Computed values

Ga2PSb [P-4m2] | LDA | bulk modulus K 69 GPa
orthorhombic AlNbO4 [Pmn21] | MACE-MPA-0 (machine-learned potential) | bulk modulus K 122 GPa
luzonite-type InGa3As4 | PBEsol+D3 | bulk modulus K 70 GPa
B2 YMg [Pm-3m] | PET-OMAD-S (machine-learned potential) | bulk modulus K 41 GPa; vs experiment: bulk modulus 42 GPa (Voigt average from measured stiffnesses)
cubic Pt [Fm-3m] | LDA | bulk modulus K 321 GPa; vs experiment: bulk modulus 282.7 GPa (fcc, 298 K, derived from single-crystal elastic constants)
alpha-SnSe [Pnma] | rVV10 | bulk modulus K 29 GPa; vs experiment: bulk modulus 31 GPa (isothermal)
cubic Co2FeMg [Fm-3m] | SevenNet-0 (machine-learned potential) | bulk modulus K 167 GPa
cubic FeCo3 [Pm-3m] | r²SCAN | bulk modulus K 201 GPa